Calculated properties

Within revPBE, zircon-type YVO4 is found to have a total (electronic + ionic) dielectric constant of 13. In experiments on it, the static permittivity is 11.03 (polycrystal, microwave TE01δ resonator).